formula & space group & system & theory & volume [Å^3/atom] & measured \\
\hline
L12-ordered CoPt3 & - & -1.5% biaxial strain in the (001) plane & PET-OMat-S (machine-learned potential) & 14.5 & unstrained CoPt3 (Pm-3m): volume = 14.06 Å³/atom (diffraction) \\
ordered In0.75Ga0.25Se0.25S0.75 & Pm & -3% biaxial strain in the (001) plane & HSE & 24.4 & - \\
SrSnS2 & Cm & - & HSE & 26.9 & - \\
K2Li2SnTe4 & Fmm2 & +2.4% biaxial strain in the (001) plane & MACE-MPA-0+D3(BJ) (machine-learned potential) & 32.0 & - \\